{"formula": "ZnGeN2", "sg": "P3m1", "xc": "GGA-PBE", "V/N [Å^3/atom]": 12.1, "experimental value": "ZnGeN2 (Pna21): volume = 11.40 Å³/atom (diffraction)"}
{"formula": "TiCo₂Al", "sg": "No. 123", "xc": "r²SCAN", "longitudinal acoustic velocity (polycrystalline average) [km s⁻¹]": 7.076, "vt (polycrystal) [km s⁻¹]": 4.142, "ΘD (elastic) [K]": 592.7}
{"formula": "L12 PaIr₃", "case": "ε_biax = +2.4% in the (001) plane, all other strains zero", "xc": "PET-MAD-S 1.6 (machine-learned potential)", "lowest ω_opt(Γ) (< 0 if imaginary) [1/cm]": 98.58}
{"formula": "ordered Sn₀.₃₇₅Si₀.₆₂₅", "sg": "No. 8", "case": "-1.2% uniaxial deformation along [100]", "xc": "PET-OMat-S (machine-learned potential)", "V/N [Å^3/atom]": 25.4}